Calculated properties

formula	symmetry	case	theory	remark	result	measured
tetragonal Ge1 Mg2 Te4	#82	-	r2SCAN+rVV10	-	total magnetic moment per atom 0.0 μ_B/atom	-
trigonal B3 Ca3 O14 Si2 Ta1	#150	-	r2SCAN	-	bulk modulus B0 146 GPa	-
monoclinic Ag16 Cd7 Se24 Si8 Tc1 Te8	#8	-	r2SCAN+rVV10	-	bulk modulus B0 43 GPa	-
orthorhombic Al1 Ga2 Mn3	#65	(100) slab	r2SCAN	-	E_surf 1.5 J/m^2	-
K5DyO4	Pmmn	-	HSE06	4f levels left out	computed direct band gap 3.46 eV; computed energy gap including spin-orbit interaction 3.43 eV	-
GdInBr6	C2	-	r2SCAN+rVV10	-	G 7 GPa; Young's modulus of elasticity 18 GPa	-
tetragonal Ca3 O12 Si1 Ta2 Zn2	#142	(101) slab	r2SCAN	may be polar	E_surf 1.7 J/m^2	-
GeV2F12	R-3	-	r2SCAN+U+rVV10	-	heat of formation -2.8 eV atom⁻¹	-
trigonal Cd2 I6 Sn2 Te1	#164	-	r2SCAN+rVV10	-	bulk modulus B0 19 GPa	-
trigonal Cd1 Cl1 H1 O1	#164	-	HSE06+D3	-	cell volume per atom 15 Å³ per atom	Cd1 Cl1 H1 O1 (P63mc): volume 14.87 Å³/atom (diffraction)
Ti3Pt2CuInSn2	Imm2	(130) surface	r2SCAN	-	E_surf 1.9 J/m^2	-
monoclinic Al8 Ga8 Mg7 Mn1 O32	#5	-	r2SCAN	-	D_calc 4.62 g/cm3; decomposition energy ΔEd (compound minus competing phases) 7 meV/atom; cohesive energy (E_coh) 5.60 eV atom⁻¹	-
orthorhombic Ca2Si	-	-	r2SCAN	-	G 24 GPa; Young's modulus of elasticity 60 GPa	-
rhombohedral Ba2 O6 Ta1 Tl1	#148	-	r2SCAN	-	cell volume per atom 15 Å³ per atom	-
Ca18HfSn11O42	P1	-	r2SCAN	-	heat of formation -2.7 eV atom⁻¹	-
β-Ta2N	-	(11-21) slab	r2SCAN	-	work function Φ 4.2 eV	-
Cs3Na2Ti8O18	C2/m	-	r2SCAN	-	cell volume per atom 15 Å³ per atom	-
orthorhombic Pt1 Ta4 Zn2	#65	-	r2SCAN	-	bulk modulus B0 210 GPa	-
monoclinic As2 In6 S1 Se5	#6	-	r2SCAN+rVV10	-	cell volume per atom 28 Å³ per atom	-
CsCl-type MgTl	-	-	r2SCAN	-	cell volume per atom 24 Å³ per atom	volume 23.88 Å³/atom (diffraction)
monoclinic C12 Hf5 Ta3 W4	#12	-	r2SCAN	-	G 223 GPa; Young's modulus of elasticity 543 GPa	-
Bi3O3(AsO4)	R3m	-	r2SCAN	-	total magnetic moment per atom 0.0 μ_B/atom	-
tetragonal ordered Sn0.1Si0.9	#82	(112) slab	r2SCAN	-	E_surf 1.5 J/m^2	-
tetragonal Hf1 Na1 Pd6	#123	-	r2SCAN	-	heat of formation -0.5 eV atom⁻¹	-